Calculated properties

HSE06 predicts that SrGa2Te4 (No. 97) has a theoretical band gap of 1.05 eV. Experimentally, SrGa2Te4 (I4/mcm) has a band gap of 0.93 eV (powder, 295 K, diffuse reflectance).

MACE-MPA-0 (machine-learned potential) predicts that KAgSO4 (No. 82) has a volume of 20.0 A^3/atom.

PBEsol predicts that Pb3SnO6 (No. 148) (-1% uniaxial strain along [11-20]) has a static dielectric constant ε0 of 49.2.

r2SCAN gives ZrGa2-type TiAl2 (-1% biaxial strain in the (100) plane) a lowest zone-centre optic mode frequency (negative when imaginary) of 224.8 cm-1.

revPBE0 gives CaAg2O4 (No. 88) a theoretical band gap of 3.25 eV.

PET-OMAD-S (machine-learned potential) predicts that LaAlSi (I41md) has a volume of 22.3 A^3/atom.

BLYP predicts that VPd2Au (P4/mmm) has a volume of 16.4 A^3/atom.

r2SCAN predicts that Co4Rh (I4/m) (-1% biaxial strain in the (001) plane) has a total magnetic moment per atom of 1.71 μ_B/atom.

r2SCAN gives iron monosilicide (No. 191) a density ρ of 5.415 g/cm^3, a mean nearest-neighbour (NN) spacing of 2.389 Å, an a of 4.781 Å, a unit-cell parameter c of 3.900 Å and an average distance from the Si site to its 6 nearest neighbors of 2.390 Å. Experimentally, FeSi (ε (cubic), P213) has a density of 6.2 g/cm³ (300 K).

PBEsol gives PdNi3Si4 (No. 38) an intrinsic resistivity at 300 K of 12.0 uOhm cm.

HSE06 gives Nb2Pt (No. 140) (+1.6% biaxial strain in the (001) plane) a theoretical band gap of 0.00 eV. In the lab, unstrained Nb2Pt (P42/mnm) shows a band gap of 0 eV (a metal, no gap).

MACE-MPA-0 (machine-learned potential) predicts that Cu3As (P6322) (remark: without LO-TO splitting) has a highest phonon wavenumber at q = 0 (without LO–TO splitting) of 223 cm-1.

PBEsol predicts that Mg2Zn3Se3TeS (Cm) (remark: without LO-TO splitting) has a highest phonon wavenumber at q = 0 (without LO–TO splitting) of 337 cm-1.

r2SCAN predicts that ScAgSe2 (P3m1) has a mh* (harmonic average over directions) of 0.359 m_e.

WC predicts that BaPb4SnS6 (No. 12) has a CBM effective mass of 0.19 m_e.

PBEsol gives Ga6PAs5 (C222) a mh* (harmonic average over directions) of 0.094 m_e, a Voigt–Reuss–Hill shear modulus of 44.75 GPa, a VRH-averaged elastic modulus E of 111.1 GPa, a ν_VRH of 0.242 and a Vickers hardness predicted by an empirical model of 6.757 GPa.